Calculated properties

- NiSr7Ge (P-6m2, No. 187): DFT (PBEsol) magnetic moment per atom 0.00 μB per atom
- SnCa5Sb2 (I4/mcm, No. 140): r²SCAN+rVV10 magnetic moment per atom 0.12 μB per atom
- AlGaZnZr (I4/mmm, No. 139): DFT (r2SCAN) ΔH_f -0.47 eV atom⁻¹
- W2NaO6 (Fm-3m, No. 225), pH: 7: a Pourbaix diagram (r²SCAN, with tabulated energies of ions and oxides) thermodynamic driving force for aqueous decomposition at pH 7 and a potential of 1.23 V 0.19 eV atom⁻¹, atomic fraction lost to dissolution or gas evolution at pH 7 and 1.23 V (excluding O and H) 100 %, V(O-containing solid products)/V(parent) at pH 7, E = 1.23 V 0.0
- PCl9Se (P4/nmm, No. 129): r²SCAN+D4 with independent particles and HSE06's gap spread in the absorption edge across light polarizations 0.04 eV
- CdBi2S4 (Fd-3m, No. 227): DFT (PBEsol) (remark: without LO-TO splitting) top zone-centre optical mode 315 1/cm
- Zn2CuNbZr2 (P4/mmm, No. 123): DFT (PBEsol) electron-phonon-coupling-weighted log-average phonon energy 13.3 meV, defect-free London length λ_L 51 nm, ξ_clean 150 nm, relative spread of the superconducting gap Δ_k across the Fermi surface 44 %, λ × mean-squared phonon energy 163 meV²
- ordered InTe0.5Se0.5 (R-3m, No. 166): DFT (r2SCAN) calculated band gap 0.00 eV